Q: What does r2SCAN give for orthorhombic TaAlO4 (space group Cmmm, #65)?
A: The average volume per atom is 10.3 A^3/atom.
Experiment gives TaAlO4 (C2/m) a volume of 11.73 Å³/atom (diffraction).

Q: What does PET-MAD, anharmonic (SCPH), on a structure that the potential relaxed and DFT didn't give for chalcopyrite BeSnAs2 (space group I-42d) (temperature: 300)?
A: The MLIP-based SCPH lowest static phonon frequency of the superlattice at 300 K is 44 1/cm, the lowest cell-doubling ω_static (SCPH, 300 K, MLIP) is 60 1/cm, the lowest static optical phonon frequency at Γ, if that mode is polar (SCPH, ML potential, 300 K) is 87 1/cm, the anharmonicity metric σA (MLFF-based SCPH, T = 300 K) is 0.19, the F_vib(300 K, SCPH, MLIP) is -0.9 meV per atom and the lowest temperature of dynamical stability from SCPH with an MLIP is 0.0 K.

Task: estimate the rev-vdW-DF2 result for rhombohedral InGeTe3 (space group R-3, #148).
Answer: density ρ 5.94 g/cc and decomposition energy (negative if stable) 11 meV per atom

Q: What does rev-vdW-DF2 give for trigonal Sn2AlCl7 (space group P31m, #157)?
A: The computed minimum direct band gap is 2.87 eV.

Q: What does r2SCAN give for trigonal Cu2MnP2 (space group P-3m1, #164)?
A: The net magnetization is 0.68 μ_B/atom.

Task: estimate the r2SCAN result for monoclinic ZrSe2O6 (space group P21, #4).
Answer: net magnetization 0.00 μ_B/atom

Q: What does HSE06 give for monoclinic ScCuTeSe (space group P21/m, #11)?
A: The decomposition energy (negative if stable) is 10 meV per atom.

Task: estimate the r2SCAN result for Rh4H3 (space group Fd-3m).
Answer: average volume per atom 9.2 A^3/atom

Task: estimate the r2SCAN result for Rb2PbSnH2 (space group R3m).
Answer: ΔHf -0.20 eV atom⁻¹

Task: estimate the r2SCAN result for orthorhombic Be3Pd2Y (space group Amm2, #38).
Answer: ΔHf -0.50 eV atom⁻¹

Task: estimate the r2SCAN result for hexagonal LuBO3 (space group P6322, #182).
Answer: net magnetization 0.00 μ_B/atom

Q: What does r2SCAN give for monoclinic ULi2O4 (space group C2/m, #12)?
A: The computed energy gap is 2.23 eV.

Q: What does r2SCAN give for hexagonal Ag2Lu (space group P6222, #180)?
A: The net magnetization is 0.00 μ_B/atom.

Task: estimate the r2SCAN result for cubic Hg4Cu (space group Im-3m, #229).
Answer: density ρ 12.16 g/cc, cohesive energy Ec 1.10 eV atom⁻¹ and D(EF) 0.46 per eV per atom

Task: estimate the r2SCAN+rVV10 result for triclinic ICl3 (space group P-1, #2).
Answer: ΔHf -0.35 eV atom⁻¹
Experiment gives it a formation enthalpy of -89.5 kJ/mol, or -0.232 eV/atom (298 K).

Q: What does r2SCAN give for triclinic AlCs2BS4 (space group P-1, #2)?
A: The net magnetization is 0.00 μ_B/atom.

Q: What does anisotropic Eliashberg theory in PBEsol give for cubic BiPbZr6 (space group Pm-3, #200)?
A: The anisotropic Eliashberg Tc is 10.9 K.

Q: What does an optimally tuned hybrid (PBE-based) give for rhombohedral LiSbTe2 (space group R-3m, #166)?
A: The tuned amount of Fock exchange in the short range is 20.4 % and the Wannier spread Ω of the orbital used for tuning is 4.89 Å².

Q: What does r2SCAN give for Ba2SrSc2O6 (space group I4/mmm)?
A: The ε(0) is 18.0.

Task: estimate the HSE06 result for Li2TiWO6 (space group R3).
Answer: average volume per atom 10.5 A^3/atom

Q: What does HSE06 with spin-orbit coupling give for GaAlTe2 (space group I4cm)?
A: The HSE06 lowest direct band gap minus fundamental band gap, both including spin–orbit coupling is 0.05 eV and the HSE06 VBM valley splitting is 2 meV.

Q: What does PBEsol give for triclinic LiUO5B (space group P1, #1)?
A: The average volume per atom is 12.0 A^3/atom.
In experiments on LiUO5B (P21/c), the volume is 12.58 Å³/atom (diffraction).

Task: estimate the r2SCAN result for hexagonal SnRh (space group P-62m, #189).
Answer: line resistivity at 8 nm linewidth and 300 K (square cross-section, r2SCAN) 4.9 uOhm cm

Task: estimate the PBEsol, Reuss's bound at 300 K result for rhombohedral Th5La3P8 (space group R-3m, #166).
Answer: Reuss-averaged bulk modulus at 300 K (PBEsol) 101.4 GPa

Task: estimate the r2SCAN+rVV10 result for orthorhombic Pb2Cs2ClF5 (space group Imm2, #44).
Answer: ε(0) 15.6

Task: estimate the r2SCAN+rVV10 result for hexagonal AlAu2Ca (space group P63/mmc, #194).
Answer: main component Vzz of the aluminum EFG tensor 3.41 10²¹ V/m², ηQ(Al) 0.00 and ²⁷Al NQR frequency (±3/2 ↔ ±5/2) 3.62 MHz

Task: estimate the r2SCAN result for PdAuSb2 (space group P-3m1).
Answer: density ρ 10.18 g/cc, decomposition energy (negative if stable) 26 meV per atom and D(EF) 0.38 per eV per atom

Q: What does r2SCAN give for trigonal CaB2O3F2 (space group P31m, #157)?
A: The net magnetization is 0.00 μ_B/atom.

Q: What does r2SCAN give for tetragonal Pt2BaLi2 (space group I4/mmm, #139)?
A: The ΔHf is -0.63 eV atom⁻¹.

Q: What does PBEsol give for β-ZnPd (space group P4/mmm, #123)?
A: The line resistivity at 8 nm linewidth and 300 K (square cross-section) is 12.0 uOhm cm.

Q: What does HSE06 give for orthorhombic Cu3HoI6 (space group Pmn21, #31) (remark: 4f levels left out)?
A: The computed minimum direct band gap is 2.95 eV.

Q: What does r2SCAN+rVV10 give for monoclinic Cr2NiSe2S2 (space group C2/m, #12)?
A: The CBM effective mass is 2.08 m_e.